Computed values

| Compound | Space group | System | expt. | Method | Result |
|---|---|---|---|---|---|
| Ni6Mo2Sb2O17 | P-1 | (001) surface | - | HSE06, as a correction to r2SCAN+U+rVV10 | HSE06 ionization potential 9.47 eV; electron affinity χ of the lowest-energy surface calculated with HSE06 6.16 eV |
| CuInGeSe4 | I-4 | - | CuInGeSe4 (tetragonal): band gap = 1.3 eV | HSE06 hybrid DFT | theoretical minimum vertical gap between the valence and conduction bands 1.74 eV; theoretical band gap in the presence of spin-orbit coupling 1.63 eV |
| SbO5P | C2/c, monoclinic | - | volume = 12.35 Å³/atom (diffraction) | r2SCAN+rVV10 | atomic volume 12.3 Å^3/atom |
| Cd12Mg5Sr7As16 | P-3m1, trigonal | - | - | r2SCAN+rVV10 | formation energy per atom -0.81 eV atom⁻¹ |
| AuAgRaGeS4 | C2, monoclinic | carriers: holes | - | HSE06 with spin-orbit coupling where it matters, averaged at 300 K, over all directions | average hole effective mass (HSE06) 0.49 mₑ |
| Ga2InAsTe2Se | Pmm2, orthorhombic | - | - | r2SCAN+rVV10 | net spin moment 0.00 Bohr magnetons per atom |
| Al4PdF15 | P-1, triclinic | - | - | r2SCAN meta-GGA | ρ 3.77 g/cm^3; ΔE vs. competing phases 37 meV/atom; E_coh per atom 4.94 eV atom⁻¹ |
| Be7PdNb | R-3m, rhombohedral | - | - | r2SCAN+rVV10 | formation energy per atom -0.27 eV atom⁻¹ |